DFT results

formula; space group; case; theory; remark; result; measured
fcc Rh; -; (111) face, 19.7 Å film; PBE; -; work function 5.1 eV; work function = 5.4 eV (fcc, (111) face)
GeBiTe2; P2/m; (110) face, 6.2 Å film; PBE; -; computed electronic band gap 0.0 eV; -
NiFeB2; Pmn2_1; (100) face, 4.6 Å film; LDA; doubtful; near-Fermi-level density of states (DOS, window half-width ≈ 0.2 eV) 0.545 states/eV per atom; -
Mn3Sn; P63/mmc; -; vdW-DF-C09; doubtful: it includes the strain energy of another functional's geometry; formation enthalpy 0.2 eV atom⁻¹; -
Nb2WMo2; I4/mmm; -; MACE-MPA-0 (machine-learned potential); -; compression modulus 273 GPa; -
NbAs2; C2/m; (010) face, 5.1 Å film; PBE; -; work function 4.4 eV; -
TiCoSi4; Amm2; (010) surface, 6.9 Å film; LDA; -; near-Fermi-level density of states (DOS, window half-width ≈ 0.2 eV) 0.425 states/eV per atom; -
InGaMgO4; R3m; (11-20) surface, 8.4 Å film; PBE0; -; computed electronic band gap 4.1 eV; -
AlZr2C MAX phase; -; point defect N_C, 1 in 8; PBEsol; -; near-Fermi-level density of states (DOS, window half-width ≈ 0.4 eV) 0.383 states/eV per atom; -
ordered Hf0.5Ti0.5O2; C2/m; (100) face, 15.4 Å film; PBEsol; doubtful: it includes the strain energy of another functional's geometry; surface formation energy 1.1 J/m^2; -
GaAl3O6; R3; Pb substituting for Ga, 1 in 4; PBEsol; -; "computed max. energy gap near E_F 2.081 eV; computed energy gap between occupied and unoccupied states 0.016 eV"; GaAl3O6 (alloy, R-3c): band gap = 7.88 eV (film, XPS energy-loss onset)
Nb2TaCN2; Immm; -; PET-OMat-S (machine-learned potential); -; formation enthalpy -0.8 eV atom⁻¹; -
SnTiSrBaO6; F-43m; -; LDA; -; formation enthalpy -3.1 eV atom⁻¹; -
Mo4S3TeSe4; Pm; -; rev-vdW-DF2; -; mean atomic volume 20 Å³/atom; -
ordered In0.5Al0.5Sb; R3m; -; PBE; -; "computed max. energy gap near E_F 0.616 eV; computed energy gap between occupied and unoccupied states 0.616 eV"; -
GeSi5; Cmc2_1; neutral point defect Si_Ge, 36-atom cell, Ge-rich; PBEsol; doubtful: it includes the strain energy of another functional's geometry; E_form -0.2 eV; -
ordered Sn0.25Ge0.75; P3m1; -; PW91; doubtful: it includes the strain energy of another functional's geometry; formation enthalpy 0.1 eV atom⁻¹; -
wurtzite InSb; -; (10-10) face, 8.1 Å film; WC; -; E_vac − E_CBM 3.9 eV; InSb (zincblende, F-43m): electron affinity = 4.6 eV (300 K)
In2Au4Rb; I4/mcm; (101) face, 6.0 Å film; PBEsol; -; near-Fermi-level density of states (DOS, window half-width ≈ 0.2 eV) 0.350 states/eV per atom; -
ordered InSe0.75S0.25; P3m1; neutral point defect V_Se (site 3 of 3), 32-atom cell; HSE06@PBE; -; "computed max. energy gap near E_F 0.828 eV; computed energy gap between occupied and unoccupied states 0.828 eV"; -
CsKF2; P4/mmm; (110) surface, 5.8 Å film; RPBE; doubtful: it includes the strain energy of another functional's geometry; surface formation energy 0.0 J/m^2; -
Mo2W2NbTa; Amm2; (010) face, 9.0 Å film; PBEsol; -; near-Fermi-level density of states (DOS, window half-width ≈ 0.2 eV) 0.782 states/eV per atom; -
NaS; Cmcm; point defect Ca_Na (site 2 of 2), under +1.5% of biaxial strain in the (11-20) plane, 25% Ca; PBEsol; -; "net μ_spin per cell 0.986 μB; maximum local spin moment 0.261 μB"; -
WNbS4; P-6m2; neutral point defect V_Nb, 24-atom cell; vdW-DF-cx; -; near-Fermi-level density of states (DOS, window half-width ≈ 0.4 eV) 0.278 states/eV per atom; -